Computed values

According to PBEsol, TaV$_{4}$C$_{5}$ in I4/mmm has a ρ$_{calc}$ of 7.962 g/cm³, a nearest-neighbor distance averaged over all atoms of 2.041 Å, a unit-cell parameter a of 2.979 Å, a lattice constant c of 20.91 Å and a ⟨d$_{NN}$⟩ (V site, 6-fold coordination) of 2.094 Å.
At the r2SCAN level, Sn$_{6}$S$_{5}$Se in P2/m shows a ρ$_{calc}$ of 5.272 g/cm³, a nearest-neighbor distance averaged over all atoms of 2.909 Å, a unit-cell parameter a of 7.153 Å, a cell length b of 4.139 Å, a lattice constant c of 10.12 Å and a β (conventional cell) of 90.08 deg.
According to PBEsol, Co$_{4}$Ir$_{2}$TiW in Amm2 has a ρ$_{calc}$ of 14.41 g/cm³, a nearest-neighbor distance averaged over all atoms of 2.522 Å, a unit-cell parameter a of 4.170 Å, a cell length b of 5.259 Å, a lattice constant c of 8.950 Å and a ⟨d$_{NN}$⟩ (Ti site, 12-fold coordination) of 2.602 Å.
According to PBEsol, W$_{2}$TaAg in Cmm2 has a ρ$_{calc}$ of 16.66 g/cm³, a nearest-neighbor distance averaged over all atoms of 2.722 Å, a unit-cell parameter a of 3.200 Å, a cell length b of 4.443 Å, a lattice constant c of 9.202 Å and a ⟨d$_{NN}$⟩ (Ag site, 14-fold coordination) of 2.983 Å.
At the PBEsol level, Cd3MnAs2I2 in P3m1 (spins alternating (0001) planes) shows a ρ$_{calc}$ of 5.176 g/cm³ and a nearest-neighbor distance averaged over all atoms of 2.611 Å.
According to r2SCAN, fcc La has a ρ$_{calc}$ of 6.242 g/cm³, a nearest-neighbor distance averaged over all atoms of 3.739 Å, a unit-cell parameter a of 5.287 Å and a ⟨d$_{NN}$⟩ (La site, 12-fold coordination) of 3.739 Å. As measured, La (Fm-3m) has a density of 6.15 g/cm³ (fcc, 293 K) and a = 5.296 Å (β, fcc).
At the r2SCAN level, MoTiCN in R3m shows a ρ$_{calc}$ of 7.024 g/cm³, a nearest-neighbor distance averaged over all atoms of 2.124 Å, a unit-cell parameter a of 3.035 Å, a lattice constant c of 15.10 Å and a ⟨d$_{NN}$⟩ (Mo site, 6-fold coordination) of 2.187 Å.
At the PBEsol level, CrIn$_{6}$O$_{12}$ in R$\bar{3}$ shows a ρ$_{calc}$ of 6.827 g/cm³, a nearest-neighbor distance averaged over all atoms of 1.980 Å, a unit-cell parameter a of 9.385 Å, a lattice constant c of 8.924 Å and a ⟨d$_{NN}$⟩ (Cr site, 6-fold coordination) of 1.843 Å.
According to PBE, MoTi in Cmmm has a ρ$_{calc}$ of 7.483 g/cm³, a nearest-neighbor distance averaged over all atoms of 2.673 Å, a unit-cell parameter a of 3.176 Å, a cell length b of 4.674 Å, a lattice constant c of 4.300 Å and a ⟨d$_{NN}$⟩ (Ti site, 8-fold coordination) of 2.749 Å.
At the PBE level, zinc-blende NbN in F$\bar{4}$3m shows a ρ$_{calc}$ of 6.556 g/cm³, a nearest-neighbor distance averaged over all atoms of 2.064 Å, a unit-cell parameter a of 4.767 Å and a d$_{min}$(Nb–any atom) of 2.064 Å. Experiment gives NbN (phase not stated) a density of 8.4 g/cm³ (298 K).
According to PBEsol, Al$_{5}$N$_{2}$P$_{2}$As in I$\bar{4}$m2 has a ρ$_{calc}$ of 3.090 g/cm³, a nearest-neighbor distance averaged over all atoms of 2.133 Å, a unit-cell parameter a of 3.601 Å, a lattice constant c of 24.85 Å and a first-shell ⟨d⟩ at the Al site of 2.158 Å.
According to r²SCAN+D3(BJ), BiCuOCl$_{2}$ in Cmcm has a ρ$_{calc}$ of 6.394 g/cm³, a nearest-neighbor distance averaged over all atoms of 2.330 Å, a unit-cell parameter a of 3.561 Å, a cell length b of 12.19 Å, a lattice constant c of 8.603 Å and a ⟨d$_{NN}$⟩ (O site, 2-fold coordination) of 2.181 Å.
According to PBE, sodalite-type MgO has a ρ$_{calc}$ of 2.244 g/cm³, a nearest-neighbor distance averaged over all atoms of 1.992 Å, a unit-cell parameter a of 5.635 Å and a d$_{min}$(Mg–any atom) of 1.992 Å. In the lab, MgO (periclase, cubic, Fm-3m) shows a density of 3.6 g/cm³.
According to PBEsol, Heusler MnNi2Ge in Fm-3m (+1.5% uniaxial strain along [001]) has a ρ$_{calc}$ of 8.718 g/cm³, a nearest-neighbor distance averaged over all atoms of 2.475 Å, a smallest first-neighbour distance of germanium of 2.475 Å, a maximum first-shell bond length around germanium of 2.475 Å and a mean transverse strain ε$_{trans}$ of -0.751 %.
At the PBE level, NbLaSr$_{2}$O$_{6}$ in P4/mmm shows a ρ$_{calc}$ of 5.085 g/cm³, a nearest-neighbor distance averaged over all atoms of 2.266 Å, a unit-cell parameter a of 4.352 Å, a lattice constant c of 8.675 Å and a ⟨d$_{NN}$⟩ (La site, 6-fold coordination) of 2.265 Å.
At the PBE level, AsTaO$_{4}$ in Pnna shows a ρ$_{calc}$ of 6.414 g/cm³, a nearest-neighbor distance averaged over all atoms of 1.876 Å, a unit-cell parameter a of 5.519 Å, a cell length b of 11.85 Å, a lattice constant c of 5.067 Å and a d$_{min}$(Ta–any atom) of 1.902 Å.
At the PBEsol level, Co$_{3}$Pd in Pmmm shows a ρ$_{calc}$ of 10.15 g/cm³, a nearest-neighbor distance averaged over all atoms of 2.416 Å, a unit-cell parameter a of 2.571 Å, a cell length b of 3.480 Å, a lattice constant c of 5.178 Å and a ⟨d$_{NN}$⟩ (Co site, 12-fold coordination) of 2.527 Å.
According to PBEsol, AlGa$_{2}$In$_{3}$Sb$_{6}$ in C222 has a ρ$_{calc}$ of 5.433 g/cm³, a nearest-neighbor distance averaged over all atoms of 2.707 Å, a unit-cell parameter a of 6.318 Å, a cell length b of 18.92 Å, a lattice constant c of 6.349 Å and a ⟨d$_{NN}$⟩ (Sb site, 4-fold coordination) of 2.740 Å.
At the PBEsol level, HfZrSe4 in Pmmn shows a ρ$_{calc}$ of 7.020 g/cm³, a nearest-neighbor distance averaged over all atoms of 2.660 Å, a unit-cell parameter a of 4.572 Å, a cell length b of 4.573 Å, a lattice constant c of 13.25 Å and a ⟨d$_{NN}$⟩ (Se site, 2-fold coordination) of 2.661 Å.
According to PBEsol, Al$_{3}$PSb$_{2}$ in P3m1 has a ρ$_{calc}$ of 3.774 g/cm³, a nearest-neighbor distance averaged over all atoms of 2.513 Å, a unit-cell parameter a of 4.187 Å, a lattice constant c of 10.30 Å and a ⟨d$_{NN}$⟩ (Al site, 4-fold coordination) of 2.571 Å.
According to PBEsol, ZrHfN$_{2}$ in R$\bar{3}$m has a ρ$_{calc}$ of 10.66 g/cm³ and a nearest-neighbor distance averaged over all atoms of 2.248 Å.
At the PBEsol level, GaInAs$_{2}$ in P3m1 shows a ρ$_{calc}$ of 5.455 g/cm³, a nearest-neighbor distance averaged over all atoms of 2.503 Å, a unit-cell parameter a of 4.143 Å, a lattice constant c of 6.849 Å and a ⟨d$_{NN}$⟩ (As site, 4-fold coordination) of 2.549 Å.
According to PBE, Mn6IrAu in P-6m2 has a ρ$_{calc}$ of 12.31 g/cm³, a nearest-neighbor distance averaged over all atoms of 2.439 Å, a unit-cell parameter a of 5.247 Å, a lattice constant c of 4.067 Å and a ⟨d$_{NN}$⟩ (Au site, 12-fold coordination) of 2.629 Å.
At the r2SCAN level, MoZrN2 in P63/mmc shows a ρ$_{calc}$ of 8.110 g/cm³, a nearest-neighbor distance averaged over all atoms of 2.195 Å, a unit-cell parameter a of 2.922 Å, a lattice constant c of 11.92 Å and a ⟨d$_{NN}$⟩ (Zr site, 6-fold coordination) of 2.375 Å.
According to PBEsol, SiZr$_{2}$NbO$_{8}$ in P$\bar{4}$m2 has a ρ$_{calc}$ of 5.705 g/cm³, a nearest-neighbor distance averaged over all atoms of 1.975 Å, a unit-cell parameter a of 3.476 Å, a lattice constant c of 10.39 Å and a ⟨d$_{NN}$⟩ (Si site, 4-fold coordination) of 1.916 Å.
According to PBE, Li$_{7}$Ge$_{2}$ in Cmmm has a ρ$_{calc}$ of 2.360 g/cm³, a nearest-neighbor distance averaged over all atoms of 2.603 Å, a unit-cell parameter a of 9.212 Å, a cell length b of 13.20 Å, a lattice constant c of 4.485 Å and a ⟨d$_{NN}$⟩ (Ge site, 14-fold coordination) of 2.866 Å. Measurements on Li7Ge2 (Cmmm) find a density of 2.25 g/cm³ and a = 9.24, b = 13.21, c = 4.63 Å (on the paper's own axes).
According to PBE, AlGa$_{7}$N$_{2}$Sb$_{6}$ in R3m has a ρ$_{calc}$ of 5.251 g/cm³, a nearest-neighbor distance averaged over all atoms of 2.419 Å, a unit-cell parameter a of 4.130 Å, a lattice constant c of 81.78 Å and a ⟨d$_{NN}$⟩ (Sb site, 4-fold coordination) of 2.632 Å.
At the PBEsol level, AlNiLa$_{2}$O$_{6}$ in P4/mmm shows a ρ$_{calc}$ of 7.080 g/cm³, a nearest-neighbor distance averaged over all atoms of 2.036 Å, a unit-cell parameter a of 3.789 Å, a lattice constant c of 7.507 Å and a ⟨d$_{NN}$⟩ (Ni site, 6-fold coordination) of 1.887 Å.
According to PBE+D3(BJ), AsSb$_{3}$Se$_{3}$Te$_{3}$ in Cm has a ρ$_{calc}$ of 6.197 g/cm³, a nearest-neighbor distance averaged over all atoms of 2.707 Å, a unit-cell parameter a of 14.36 Å, a cell length b of 4.033 Å, a lattice constant c of 9.827 Å and a β (conventional cell) of 93.39 deg.
At the PBE level, Ni2PtPd in I4/mmm shows a ρ$_{calc}$ of 13.08 g/cm³, a nearest-neighbor distance averaged over all atoms of 2.635 Å, a unit-cell parameter a of 3.838 Å, a lattice constant c of 7.222 Å and a ⟨d$_{NN}$⟩ (Ni site, 12-fold coordination) of 2.661 Å.
According to PBEsol, CuPt-ordered In$_{2}$SbAs in R3m has a ρ$_{calc}$ of 5.635 g/cm³, a nearest-neighbor distance averaged over all atoms of 2.686 Å, a unit-cell parameter a of 4.460 Å, a lattice constant c of 21.88 Å and a d$_{min}$(In–any atom) of 2.636 Å.
According to rev-vdW-DF2, InB$_{2}$N$_{3}$ in Fmm2 has a ρ$_{calc}$ of 4.502 g/cm³, a nearest-neighbor distance averaged over all atoms of 1.565 Å, a unit-cell parameter a of 6.316 Å, a cell length b of 8.512 Å, a lattice constant c of 4.898 Å and a ⟨d$_{NN}$⟩ (In site, 3-fold coordination) of 2.042 Å.